Simulation summary

Q: What does HSE give for Ca3Se2S (Immm)?
A: The high-frequency dielectric constant is 4.82, the refraction index is 2.20, the optical birefringence is 0.002, the sub-bandgap reflectance is 0.140 and the electronic contribution to the polarizability is 19.9 Å³ per formula unit.

Task: estimate the r²SCAN result for ZrCu2Sr2S5 (C2/m).
Answer: high-frequency dielectric constant 7.83, ionic contribution to the dielectric constant 17.7, refraction index 2.80, optical birefringence 0.450, sub-bandgap reflectance 0.224 and electronic contribution to the polarizability 34.3 Å³ per formula unit

Task: estimate the HSE result for dicesium chromate (Cs2CrO4) (Pnma).
Answer: high-frequency dielectric constant 2.76, refraction index 1.66, optical birefringence 0.016, sub-bandgap reflectance 0.062 and electronic contribution to the polarizability 13.1 Å³ per formula unit
As measured, it has a refractive index of 1.753 (powder, at 589 nm, middle principal value, grain immersion in white light).

Task: estimate the HSE result for cesium trichlorovanadate(II) (CsVCl3) (P6_3/mmc).
Answer: high-frequency dielectric constant 2.99, refraction index 1.73, optical birefringence 0.104, sub-bandgap reflectance 0.071 and electronic contribution to the polarizability 12.8 Å³ per formula unit

Q: What does r2SCAN+U and HSE06 give for Ti4Fe2Ba2O13 (C2/m)?
A: The high-frequency dielectric constant is 4.69, the ionic contribution to the dielectric constant is 26.4, the refraction index is 2.16, the optical birefringence is 0.138, the sub-bandgap reflectance is 0.135 and the electronic contribution to the polarizability is 35.4 Å³ per formula unit.

Task: estimate the HSE result for tungstenite (tungsten(IV) sulfide) (P6_3/mmc).
Answer: high-frequency dielectric constant 10.1, refraction index 3.18, optical birefringence 1.342, sub-bandgap reflectance 0.272 and electronic contribution to the polarizability 9.88 Å³ per formula unit
Measurements on it find a refractive index of 2.44 (layered, uniaxial, at 1550 nm, along c, spectroscopic ellipsometry) and a size of the birefringence of 1.31 (roughly, optically negative, for light of 1,550 nm, by spectroscopic ellipsometry, on exfoliated multilayer flakes). Measurements on WS2 (3R, R3m) find an electronic permittivity of 6.8 (along c, 77 K, derived from reflectance at 0.83 um, liquid-nitrogen temperature).

Q: What does r²SCAN give for RbScSe2O6 (P6_3mc)?
A: The high-frequency dielectric constant is 3.12, the ionic contribution to the dielectric constant is 6.58, the refraction index is 1.77, the optical birefringence is 0.227, the sub-bandgap reflectance is 0.077 and the electronic contribution to the polarizability is 16.6 Å³ per formula unit.

Task: estimate the r2SCAN+U and HSE06 result for double perovskite MoMnSr2O6 (P2_1/c).
Answer: high-frequency dielectric constant 4.81, ionic contribution to the dielectric constant 29.2, refraction index 2.19, optical birefringence 0.008, sub-bandgap reflectance 0.140 and electronic contribution to the polarizability 17.2 Å³ per formula unit

Task: estimate the r²SCAN result for LGS (La3Ga5SiO14) (P3).
Answer: high-frequency dielectric constant 3.71, ionic contribution to the dielectric constant 22.3, refraction index 1.93, optical birefringence 0.008, sub-bandgap reflectance 0.100 and electronic contribution to the polarizability 33.4 Å³ per formula unit
When La3Ga5SiO14 (P321) is measured, the size of the birefringence is 0.0112 (at 589.3 nm, optically positive, prism goniometry). When La3Ga5SiO14 (langasite, P321) is measured, the refractive index is 1.921 (single crystal, at 589 nm, greatest principal value).

Q: What does r²SCAN give for K2VO6P (P2_1/c)?
A: The high-frequency dielectric constant is 2.52, the ionic contribution to the dielectric constant is 4.51, the refraction index is 1.59, the optical birefringence is 0.054, the sub-bandgap reflectance is 0.052 and the electronic contribution to the polarizability is 13.0 Å³ per formula unit.

Q: What does r2SCAN+U give for Ti3GeO7 (P21/m) (remark: has imaginary modes)?
A: The high-frequency dielectric constant is 5.83, the refraction index is 2.41, the optical birefringence is 0.093, the sub-bandgap reflectance is 0.172, the electronic contribution to the polarizability is 19.1 Å³ per formula unit and the wavenumber of the highest-lying longitudinal polar phonon is 960 cm⁻¹.

Q: What does HSE give for CaBi6O20P4 (P-1)?
A: The high-frequency dielectric constant is 4.02, the refraction index is 2.00, the optical birefringence is 0.062, the sub-bandgap reflectance is 0.112 and the electronic contribution to the polarizability is 50.2 Å³ per formula unit.

Task: estimate the HSE result for HgO (P3221).
Answer: high-frequency dielectric constant 5.13, refraction index 2.27, optical birefringence 0.234, sub-bandgap reflectance 0.150 and electronic contribution to the polarizability 4.44 Å³ per formula unit
In experiments on HgO (montroydite, Pnma), the size of the birefringence is 0.28 (at 671 nm, greatest minus least index, Li light). In experiments on HgO (yellow, Pnma), the refractive index is 2.37.

Task: estimate the HSE result for lead(II) zirconate (PbZrO3) (I4/mcm).
Answer: high-frequency dielectric constant 5.62, refraction index 2.37, optical birefringence 0.048, sub-bandgap reflectance 0.165 and electronic contribution to the polarizability 10.2 Å³ per formula unit
Experimentally, PbZrO3 (Pbam) has an electronic permittivity of 4.8 and a refractive index of 2.16 (at 589 nm, least principal value).

Q: What does HSE give for TiSr2BaO5 (Immm)?
A: The high-frequency dielectric constant is 4.01, the refraction index is 2.00, the optical birefringence is 0.055, the sub-bandgap reflectance is 0.112 and the electronic contribution to the polarizability is 16.3 Å³ per formula unit.

Q: What does HSE give for Ti3Bi3LaO12 (Pc)?
A: The high-frequency dielectric constant is 5.53, the refraction index is 2.35, the optical birefringence is 0.065, the sub-bandgap reflectance is 0.163 and the electronic contribution to the polarizability is 35.0 Å³ per formula unit.

Q: What does r2SCAN and r2SCAN+rVV10 give for Sn4SrSe5 (Immm) (remark: has imaginary modes)?
A: The high-frequency dielectric constant is 22.6, the refraction index is 4.75, the optical birefringence is 1.137, the sub-bandgap reflectance is 0.425, the electronic contribution to the polarizability is 58.1 Å³ per formula unit and the wavenumber of the highest-lying longitudinal polar phonon is 188 cm⁻¹.

Q: What does HSE give for CaV2O9P2 (Pnma)?
A: The high-frequency dielectric constant is 3.21, the refraction index is 1.79, the optical birefringence is 0.066, the sub-bandgap reflectance is 0.080 and the electronic contribution to the polarizability is 17.0 Å³ per formula unit.

Q: What does r2SCAN+U and HSE06 give for V2Mn3Ca2Ba7O20 (R-3m) (remark: has imaginary modes)?
A: The high-frequency dielectric constant is 3.94, the refraction index is 1.98, the optical birefringence is 0.093, the sub-bandgap reflectance is 0.109, the electronic contribution to the polarizability is 59.9 Å³ per formula unit and the wavenumber of the highest-lying longitudinal polar phonon is 951 cm⁻¹.

Q: What does HSE give for tritin tetraoxide (Sn3O4) (Pbam)?
A: The high-frequency dielectric constant is 5.06, the refraction index is 2.25, the optical birefringence is 0.427, the sub-bandgap reflectance is 0.148 and the electronic contribution to the polarizability is 15.9 Å³ per formula unit.

Task: estimate the HSE result for orthorhombic gallium sesquiselenide (Imm2).
Answer: high-frequency dielectric constant 6.66, refraction index 2.58, optical birefringence 0.037, sub-bandgap reflectance 0.195 and electronic contribution to the polarizability 19.2 Å³ per formula unit
Experimentally, Ga2Se3 (F-43m) has a refractive index of 2.7 (Wemple-DiDomenico fit to the index from reflectance below the gap). Experimentally, Ga2Se3 (phase not stated) has an electronic permittivity of 8.9.

Task: estimate the HSE result for tellurium pentoxide (Te2O5) (P2_1).
Answer: high-frequency dielectric constant 4.04, refraction index 2.01, optical birefringence 0.251, sub-bandgap reflectance 0.113 and electronic contribution to the polarizability 12.0 Å³ per formula unit

Q: What does r2SCAN and HSE06 give for CrLa2O2Se2 (P-1)?
A: The high-frequency dielectric constant is 6.26, the ionic contribution to the dielectric constant is 14.2, the refraction index is 2.50, the optical birefringence is 0.227, the sub-bandgap reflectance is 0.184 and the electronic contribution to the polarizability is 21.5 Å³ per formula unit.

Task: estimate the HSE result for diyttrium trisulfide (Y2S3) (Pnma).
Answer: high-frequency dielectric constant 6.74, refraction index 2.60, optical birefringence 0.079, sub-bandgap reflectance 0.197 and electronic contribution to the polarizability 17.0 Å³ per formula unit
As measured, Y2S3 (P21/m) has a refractive index of 2.61 (at 589 nm, only one index listed).

Task: estimate the HSE result for Y4Na5Si4O16F (I-4).
Answer: high-frequency dielectric constant 2.87, refraction index 1.69, optical birefringence 0.013, sub-bandgap reflectance 0.066 and electronic contribution to the polarizability 33.0 Å³ per formula unit

Task: estimate the r²SCAN result for sodium metagallate (NaGaO2) (R-3m).
Answer: high-frequency dielectric constant 3.30, ionic contribution to the dielectric constant 6.82, refraction index 1.82, optical birefringence 0.175, sub-bandgap reflectance 0.084 and electronic contribution to the polarizability 4.23 Å³ per formula unit

Q: What does r2SCAN and r2SCAN+rVV10 give for CsDyS2 (R-3m)?
A: The high-frequency dielectric constant is 4.67, the ionic contribution to the dielectric constant is 6.99, the refraction index is 2.16, the optical birefringence is 0.137, the sub-bandgap reflectance is 0.135 and the electronic contribution to the polarizability is 15.0 Å³ per formula unit.

Task: estimate the r²SCAN result for monoclinic lanthanum dititanate.
Answer: high-frequency dielectric constant 5.17, ionic contribution to the dielectric constant 56.2, refraction index 2.27, optical birefringence 0.111, sub-bandgap reflectance 0.152 and electronic contribution to the polarizability 19.4 Å³ per formula unit

Q: What does r2SCAN+U and HSE06 give for MnMg2O4 (P4_122)?
A: The high-frequency dielectric constant is 4.03, the ionic contribution to the dielectric constant is 5.24, the refraction index is 2.01, the optical birefringence is 0.019, the sub-bandgap reflectance is 0.112 and the electronic contribution to the polarizability is 8.60 Å³ per formula unit.

Q: What does HSE give for LaCaAsSe (R3m)?
A: The high-frequency dielectric constant is 7.85, the refraction index is 2.80, the optical birefringence is 0.171, the sub-bandgap reflectance is 0.225 and the electronic contribution to the polarizability is 18.6 Å³ per formula unit.

Q: What does HSE give for CaAlSiO4F (C2/c)?
A: The high-frequency dielectric constant is 2.71, the refraction index is 1.65, the optical birefringence is 0.037, the sub-bandgap reflectance is 0.060 and the electronic contribution to the polarizability is 7.46 Å³ per formula unit.

Q: What does r²SCAN give for SrBaNF (R3m)?
A: The high-frequency dielectric constant is 4.83, the ionic contribution to the dielectric constant is 15.4, the refraction index is 2.20, the optical birefringence is 0.335, the sub-bandgap reflectance is 0.140 and the electronic contribution to the polarizability is 11.1 Å³ per formula unit.